{"formula": "rhombohedral HgGaSbTe", "sg": "#160", "xc": "r²SCAN+rVV10", "electrons per atom (filled shells, Hg 5d)": 9.9, "band centre from the Fermi level (filled shells, Hg 5d) [eV]": -7.28, "electrons per atom (filled shells, Ga 4s)": 1.2, "band centre from the Fermi level (filled shells, Ga 4s) [eV]": -7.07, "electrons per atom (filled shells, Ga 4p)": 2.0, "electrons per atom (filled shells, Sb 5s)": 1.5}
{"formula": "Bi2Te3", "sg": "R3m", "xc": "r²SCAN+rVV10", "electron mass (in the ab plane) [m_e]": 0.10, "electron mass (along c) [m_e]": 0.36, "experiment": "Bi2Te3 (rhombohedral tetradymite, R-3m): electron mass 0.06 m_e (in the basal plane, quantum oscillations); Bi2Te3 (tetradymite, R-3m): electron mass 0.58 m_e (density-of-states)"}
{"formula": "Mg2Ga8Al", "sg": "P4/mmm", "xc": "r2SCAN meta-GGA", "width of hyperbolic range [eV]": 0.00, "mean interband ε2 from 800 to 2500 nm": 84}
{"formula": "tetragonal Ca₃AgSn₁₂", "sg": "#123", "xc": "r2SCAN meta-GGA", "mean Bader charge (Ca) [e]": 1.33, "mean Bader charge (Ag) [e]": -0.01, "mean Bader charge (Sn) [e]": -0.33}
{"formula": "monoclinic Ca₂Ru₃B₅", "sg": "#5", "xc": "r2SCAN meta-GGA", "mean Bader basin volume (Ca) [Å³]": 13.7, "mean Bader basin volume (Ru) [Å³]": 19.1, "mean Bader basin volume (B) [Å³]": 10.6}
{"formula": "orthorhombic BaCaPtSi₃", "sg": "#69", "xc": "r2SCAN meta-GGA", "mean Bader basin volume (Ba) [Å³]": 24.9, "mean Bader basin volume (Ca) [Å³]": 15.2, "mean Bader basin volume (Pt) [Å³]": 29.7, "mean Bader basin volume (Si) [Å³]": 23.4}
{"formula": "tetragonal Y₄Mg₃Pd", "sg": "#123", "xc": "r2SCAN meta-GGA", "elastic constant (C11) [GPa]": 84.5, "elastic constant (C12) [GPa]": 38.7, "elastic constant (C13) [GPa]": 41.2, "elastic constant (C33) [GPa]": 58.1, "elastic constant (C44) [GPa]": 29.2, "elastic constant (C66) [GPa]": 39.6}
{"formula": "orthorhombic CaPdAs", "sg": "#62", "xc": "r2SCAN meta-GGA", "volume [Å³ per atom]": 20}